First-principles data

Formula; Space group; System; measured; Functional; Remark; Result
GeSi₃W₂; Amm2, orthorhombic; -; -; MS2; doubtful; electronic DOS in a window of about ±0.2 eV centered on the Fermi energy 0.123 states/eV per atom
delta-NW (112̄0); -; 7.2 Å thick film; NW (phase not stated): work function 5 eV (capacitor top electrode material); DFT-PBE; -; WF 4.49 eV
CdTe; -; -; volume 34.01 Å³/atom (diffraction); DFT-PBEsol; -; volume per atom 34.4 Å3/atom
Ge₂SSe; -; two-dimensional crystal; -; HSEsol; -; E_vac − E_CBM 3.14 eV
In2O3; Pbcn; (010) surface, 11.0 Å film; In2O3 (Ia-3): electron affinity 4.5 eV; r²SCAN+D3(BJ)-ATM; -; E_vac − E_CBM 5.83 eV
4H-CdI₂; P6₃mc, hexagonal; two-dimensional crystal, 3L; -; PBE+D3(BJ); -; E_vac − E_CBM 4.00 eV
MoN₂W; Pmm2, orthorhombic; V_N⁰ (next to 2 Mo and 4 W), supercell size: 32 atoms, reference: pure elements; -; PET-MAD-S 1.6 (machine-learned potential); -; formation enthalpy 0.85 eV
MgO₃Zn₂; Cmc2₁, orthorhombic; V_Zn⁰ (site 1 of 2), simulation box of 24 atoms; MgO3Zn2 (alloy, P63mc): band gap 3.99 eV (film, optical transmission); DFT (r2SCAN); -; "computed largest Eg near the Fermi energy 1.886 eV; computed E_LUMO − E_HOMO 0.000 eV"
CdPbTe₂; R3m, rhombohedral; -; -; PBE+D3(BJ); -; "a-axis lattice constant 4.534 Å; c 24.98 Å; crystallographic density Dx 6.437 g/cm³; average nearest-neighbor distance ⟨dNN⟩ 2.885 Å; average interlayer distance d 8.327 Å"
Al₂GaInN₆Sc₂; Amm2, orthorhombic; -; -; DFT-PBE; -; volume per atom 10.6 Å3/atom
Al₂In₃P₅; Imm2, orthorhombic; -; -; DFT (r2SCAN); doubtful: it includes the strain energy of another functional's geometry; enthalpy of formation -0.52 eV/atom
Au3In; Pmmn; (100) surface, 7.2 Å film; -; DFT-PBE; -; electronic DOS in a window of about ±0.2 eV centered on the Fermi energy 0.428 states/eV per atom
GeSi; Pm, monoclinic; V_Si⁰ (site 2 of 4), 32-atom cell, Ge-rich growth conditions; -; AM05; doubtful: it includes the strain energy of another functional's geometry; formation enthalpy 2.76 eV
3R-S₂Ta; -; two-dimensional crystal, 2L; -; DFT-PBE; -; computed E_gap 0.00 eV
Ge2Si3; P-1; Sb substituting for Ge (next to 2 Ge and 2 Si), 1 in 16; -; PET-MAD-S 1.6 (machine-learned potential); -; ΔE_sub 0.68 eV
β-Si3N4; P63/m; (0001) surface, 7.3 Å film; Si3N4 (amorphous): electron affinity 2.1 eV; DFT (LDA); -; E_vac − E_CBM 4.19 eV
CaMg2Sb2; P-3m1; (10-11) surface, 10.6 Å film; -; hybrid DFT (HSE06); -; computed lowest direct bandgap 1.745 eV
Al₂Cl₃F₃; Fmmm, orthorhombic; -; -; DFT-PBEsol; -; computed E_gap 2.19 eV
Mg2AuCu3; R-3m; neutral Au-on-Cu antisite, under -0.75% of biaxial strain in the (0001) plane ({111} on the underlying cubic axes), 24-atom cell, from the pure elements; -; WC; doubtful: it includes the strain energy of another functional's geometry; formation enthalpy -0.39 eV
As₅Ga₃In₂; C2, monoclinic; -; -; DFT-PBEsol; -; enthalpy of formation -0.26 eV/atom
CoNi3Si8; Pm-3m; neutral Si vacancy, 24-atom cell; -; DFT-PBE; -; electronic DOS in a window of about ±0.4 eV centered on the Fermi energy 0.261 states/eV per atom
Li4MgHg2Ge; R3m; -; -; PET-MAD-S 1.6 (machine-learned potential); without LO-TO splitting; highest Γ-point phonon frequency 355 1/cm
GeN₂Zn (112̄0); R3m, rhombohedral; 6.4 Å thick film; -; LDA+U; doubtful: it includes the strain energy of another functional's geometry; surface energy 1.62 J/m^2
LaCu3Pt2; P6/mmm; -; -; PET-OMat-S (machine-learned potential); -; enthalpy of formation -0.54 eV/atom